Calculated properties

## zinc-blende CdTe (space group #216)
r²SCAN results
volume: 35.2 Å3/atom
experimental value: volume = 34.01 Å³/atom (diffraction)

## ordered In0.5Al0.5Ag3 (space group #187)
MACE-MPA-0 (machine-learned potential) results
volume: 18.1 Å3/atom

## Al5Si (space group Cmmm)
PBEsol results
volume: 15.8 Å3/atom

## Ga2Al3O8 (space group #12), +2% biaxial strain in the (010) plane
SevenNet-0 (machine-learned potential) results
volume: 10.4 Å3/atom

## CsRbLi2Hg2Te4 (space group Cmm2)
rev-vdW-DF2 results
volume: 35.5 Å3/atom

## ordered Sc0.25Al0.75N (space group #38)
MACE-MPA-0 (machine-learned potential) results
volume: 11.6 Å3/atom

## CaGaAsO (space group #186)
r2SCAN+D3(BJ)-ATM results
volume: 18.6 Å3/atom

## SbSeBr (space group Cmc21)
LDA results
volume: 28.2 Å3/atom

## HfMo3Zr2C2N4 (space group #38)
PET-OMat-S (machine-learned potential) results
volume: 11.3 Å3/atom

## Mg2RuIn2Ga (space group #12)
PBEsol results
volume: 19.2 Å3/atom

## omega-phase Ti
LDA results
volume: 16.0 Å3/atom
experimental value: Ti (P63/mmc): volume = 17.66 Å³/atom (diffraction)

## ordered Mg0.75Cd0.25Te0.25S0.75 (space group #160)
vdW-DF3-opt2 results
volume: 25.7 Å3/atom

## ordered Mg0.6Zn0.4O (space group #12)
rigid-ion Morse (force field) results
volume: 9.3 Å3/atom

## CoCuPd8 (space group #65)
HSEsol results
volume: 14.0 Å3/atom

## SnSbAsO6 (space group #149)
HISS results
volume: 13.2 Å3/atom

## zircon-type HfSiO4, -2% biaxial strain in the (110) plane
r2SCAN0 results
volume: 10.5 Å3/atom
experimental value: unstrained HfSiO4 (I41/amd): volume = 10.73 Å³/atom (diffraction)

## rhombohedral BaBiO3 (space group R-3), +1.6% uniaxial strain along [0001]
LDA results
volume: 16.2 Å3/atom
experimental value: unstrained BaBiO3 (R-3): volume = 16.58 Å³/atom (diffraction)

## LaBrI2 (space group #63)
optB88-vdW results
volume: 37.8 Å3/atom

## AlBN2 (space group #6), -0.75% biaxial strain in the (100) plane
LDA results
volume: 9.1 Å3/atom

## AlB2N2P (space group I-4m2), -1.5% uniaxial strain along [110]
PET-OMAD-S+D3(BJ) (machine-learned potential) results
volume: 9.1 Å3/atom

## ordered GeS0.6Te0.4 (space group #12)
SevenNet-l3i5 (machine-learned potential) results
volume: 22.9 Å3/atom

## Rb2ZnBr4 (space group #139)
AM05 results
volume: 33.9 Å3/atom
experimental value: Rb2ZnBr4 (Pna21): volume = 35.64 Å³/atom (diffraction)

## Hf2Sn (space group #194)
HISS results
volume: 21.2 Å3/atom

## K2BaMo2O8 (space group #166), +1% uniaxial strain along [1-100]
r²SCAN results
volume: 17.2 Å3/atom

## Ti3Ru2In3 (space group P-62m)
PET-MAD-S 1.6 (machine-learned potential) results
volume: 17.6 Å3/atom

## AlGe (space group Cm)
PBEsol results
volume: 20.7 Å3/atom

## NbCo2Cu (space group Fm-3m), -0.75% biaxial strain in the (001) plane
AM05 results
volume: 12.0 Å3/atom

## KCd2InSe2S2 (space group #42)
PBEsol results
volume: 28.4 Å3/atom

## MgScTa (space group I4mm)
PBEsol results
volume: 20.3 Å3/atom

## InAl3BSb5 (space group #160)
r²SCAN results
volume: 28.4 Å3/atom

## B2 RhAl (space group Pm-3m)
PBEsol results
volume: 13.1 Å3/atom

## WC-type RuB, +1% biaxial strain in the (10-10) plane
PBEsol results
volume: 10.1 Å3/atom